First-principles data

Within GGA-PBEsol, orthorhombic GeSiTi (Fdd2) is found to have a ΔE$_f$ of -0.58 eV/atom.
the (001) rock-salt LaTe surface (film 16.2 angstroms in thickness) was studied in LDA, where its density of electronic states g(E) within roughly 0.2 eV on either side of the Fermi level equals 0.683 states/eV per atom.
In2Ga5P7 (R3m) was studied in GGA-PBE, where its lattice parameter along the a axis equals 3.982 Å and its c equals 68.53 Å.
triclinic B$_2$ClLaO$_4$ (P-1) was studied in r²SCAN, where its lattice parameter along the a axis equals 4.240 Å, its b lattice parameter equals 6.625 Å, its c equals 8.179 Å, its theoretical density equals 3.988 g/cc, its average nearest-neighbour interatomic distance equals 1.670 Å and its mean Cl NN distance equals 2.854 Å. In experiments on B2ClLaO4 (P-1), a = 4.235, b = 6.622, c = 8.193 Å (diffraction, on the paper's own axes).
The (001) surface of rock-salt ScN (Fm-3m) (18.0 Å film) was studied in r²SCAN, where its ionization energy equals 3.70 eV.
Within CHGNet 0.3.0+D3(BJ) (machine-learned potential), 2H-I$_2$Pb (remark: doubtful: it relaxed to a cell whose proportions differ from the given one's by over 8%) is found to have a V/N of 41.9 Å³ per atom. Experiment gives I2Pb (P-3m1) a volume of 41.79 Å³/atom (diffraction).
Within PET-OMAD-S+D3(BJ) (machine-learned potential), Bi2Sb2S3Te3 (Cm) is found to have an incompressibility of 40 GPa.
Within EAM (force field), the (110) tetragonal intermetallic W$_4$Ag surface (I4/mmm) (film 9.1 angstroms in thickness) is found to have a surface energy of 2.10 J/m².
A (010) slab of monoclinic Li$_2$HfO$_3$ (lithium hafnium oxide) (C2/c) (film 4.5 angstroms in thickness) was studied in rSCAN, where its ionization energy equals 5.07 eV.
Within GGA-PBEsol, alpha-Zr (P63/mmc) is found to have a density of electronic states g(E) within roughly 0.2 eV on either side of the Fermi level of 1.009 states/eV per atom and an average electron speed at the Fermi level of 3.397 10⁵ m/s.
Within LDA, the (0001) surface of Ni3Sn (P63/mmc) (10.5 Å film) (remark: doubtful) is found to have a density of electronic states g(E) within roughly 0.2 eV on either side of the Fermi level of 0.840 states/eV per atom.
Within GGA-PBEsol, a neutral Zn monovacancy in trigonal MgZnSe$_2$ (magnesium zinc selenide) (P3m1) (36-atom simulation cell) is found to have a computed maximum bandgap in the neighbourhood of the Fermi energy of 1.610 eV and a computed HOMO-LUMO energy gap ΔE$_{HL}$ of 0.000 eV.
Within GGA-PBE, orthorhombic As$_2$BiMg$_6$Sb (Fmm2) is found to have a theoretical density of 3.794 g/cc, an average nearest-neighbour interatomic distance of 2.758 Å, a lattice parameter along the a axis of 8.845 Å, a b lattice parameter of 9.363 Å, a c of 13.24 Å and an average distance from Sb to its 6 nearest neighbors of 2.865 Å.
Within HSE06@PBE, the (100) tetragonal AsOYZn surface (P4/nmm) (film 5.9 angstroms in thickness) is found to have a computed energy band gap of 0.98 eV. Measurements on bulk AsOYZn (P4/nmm) find a band gap of 1.9 eV (optical).
Within PET-OMat-S (machine-learned potential), a neutral Nb monovacancy in cubic Nb$_6$BiSb (niobium bismuth antimonide) (Pm-3) (32-atom supercell, referenced to the pure elements) is found to have an E$_{form}$ of 1.77 eV.
Within revPBE+D3(BJ), the (111) surface of Au (Fm-3m) (11.8 Å film) is found to have a work function Φ of 5.09 eV. In the lab, it shows a work function of 5.31 eV ((111) face).
Within GGA-PBE, a substitutional Bi impurity at the Si site in monoclinic HfN$_2$OSi (P2$_1$) (1 of 6 replaced) is found to have a substitution energy of 6.45 eV.
Within LDA, a nanosheet of As$_2$SSe$_2$ is found to have an effective mass of electrons of 0.77 m0.
Within PW91, L10 CuNi is found to have an average electron speed at the Fermi level of 2.891 10⁵ m/s.
A neutral Si-on-C antisite defect in tetragonal CSi (I4/mmm) (+2% biaxial strain in the (001) plane, 32-atom supercell) was studied in vdW-DF-cx, where its density of electronic states g(E) within roughly 0.4 eV on either side of the Fermi level equals 0.150 states/eV per atom.
trigonal InGaAlSb$_3$ (indium gallium aluminum antimonide) (P3m1) was studied in revTPSS (remark: doubtful: it includes the strain energy of another functional's geometry), where its ΔE$_f$ equals -0.05 eV/atom.
Within GGA-PBEsol, alpha-cristobalite SiO2 (P41212) is found to have a V/N of 14.9 Å³ per atom. Experiment gives it a volume of 14.27 Å³/atom (diffraction).
Within GGA-PBEsol, the (110) half-Heusler BiNiY surface (F-43m) (film 13.5 angstroms in thickness) is found to have a surface energy of 1.29 J/m².
Within r²SCAN, a (100) slab of orthorhombic TiVO$_4$ (titanium vanadium oxide) (Cmmm) (film 6.4 angstroms in thickness) is found to have an ionization energy of 6.16 eV.